- layered LiNbO2, under biaxial strain of +2% in the (10-10) plane: PET-OMat-S+D3(BJ) (machine-learned potential) energy relative to the unstrained cell 7.967 meV/atom, mean in-plane stress, positive in tension 6.271 GPa
- BaZnTe2O7 (Ama2): DFT-HSE06 volume 14.3 Å³/atom; vs experiment: volume 14.12 Å³/atom (296 K, diffraction)
- Pt2Co3 (R-3m): EAM (force field) bulk modulus 209 GPa
- Pt3S2 (R32): DFT-r2SCAN volume 17.1 Å³/atom
- Sr2YScPt4Zn2 (C222): DFT-r2SCAN lowest optical phonon at the zone centre (negative if imaginary) 48.43 cm⁻¹
- Zr2Au2GaAl (P-6m2): DFT-HSE06 (remark: doubtful: it includes the strain energy of another functional's geometry) formation energy -0.65 eV/atom
- MoCl6 (R-3), at a pressure of 8 GPa: DFT (LDA) theoretical smallest direct gap 0.423 eV
- IrRh (I41/amd): rev-vdW-DF2 density of states within about 0.2 eV of the Fermi level 1.073 states/eV per atom, mean Fermi velocity 5.108 10⁵ m/s
- argutite (GeO2): mBJ theoretical band gap 3.73 eV; vs experiment: band gap 4.6 eV (rutile, single crystal, spectroscopic ellipsometry)
- CdHg4Te5 (R3m): DFT-PBEsol volume 34.4 Å³/atom
- NaSrAs (F-43m): PET-MAD-S 1.6 (machine-learned potential) (remark: without LO-TO splitting) highest zone-center phonon frequency 161 cm-1
- LaN (P63/mmc): PET-MAD-S 1.6 (machine-learned potential) volume 18.3 Å³/atom; vs experiment: LaN (Fm-3m): volume 18.30 Å³/atom (diffraction)